Simulation summary

According to PBE, trigonal In3Ti2AlO9 (P-3m1) has a computed band gap of 0.00 eV.
At the B3LYP level, Y2CdSe4 (P3m1) shows a computed band gap of 1.48 eV.
According to revPBE, tetragonal MnFe2Ni9 (P4/mmm) has a computed band gap of 0.00 eV.
According to HSE06, tetragonal Sb2IrCoO6 (P4mm) has a computed band gap of 0.00 eV.
At the r2SCANh level, betaII-trilithium vanadate (under uniaxial strain of -0.8% in the [010] direction) shows a computed band gap of 5.20 eV. Experiment gives unstrained Li3VO4 (Pmn21) an optical gap of 3.87 eV (single crystal, UV-visible transmission edge).
At the PBEsol level, a freestanding sheet of MoZrS4 (keeping the HfZrS4 lattice) shows a computed band gap of 0.00 eV.
At the HSE06@PBE level, trigonal SrCd2As2 (P-3m1) shows a computed band gap of 0.91 eV.
According to HSE06@PBE, tetragonal ordered Hf0.25Zr0.75O2 (I-42m) has a computed band gap of 6.16 eV.
At the GLLB-SC level, cubic ordered Cd0.5Zn0.5Sc2O4 (F-43m) shows a computed band gap of 5.60 eV.
According to LAK, Cu2ZnSnS4 (I-42m) has a computed band gap of 0.63 eV.
At the HSE06@PBE level, monoclinic ordered Hf0.5Zr0.5O2 (Pc) ((001) biaxial strain, ε = -2.4%) shows a computed band gap of 6.09 eV.
According to LAK, tetragonal tantalum(IV) oxide (P42/mnm) (keeping the HfO2 lattice) has a computed band gap of 0.00 eV. When TaO2 (P42/mnm) is measured, the band gap is 0.3 eV (film, spectroscopic ellipsometry).